{"compound": "PdAuBi8", "space_group": "C222", "system": "-0.75% uniaxial strain along [010]", "method": "PET-OMat-S (machine-learned potential)", "volume [A^3/atom]": 29.4}
{"compound": "alpha-Fe2O3", "space_group": "R-3c", "experiment": "volume = 10.09 Å³/atom (diffraction)", "method": "rigid-ion Morse (force field)", "volume [A^3/atom]": 9.5}
{"compound": "Cd₃STe₂", "space_group": "I4/mmm, tetragonal", "method": "r²SCAN", "volume [A^3/atom]": 26.1}
{"compound": "Ta2O5", "space_group": "Pbam", "experiment": "Ta2O5 (Pmmm): volume = 12.73 Å³/atom (diffraction)", "method": "PBEsol", "volume [A^3/atom]": 17.4}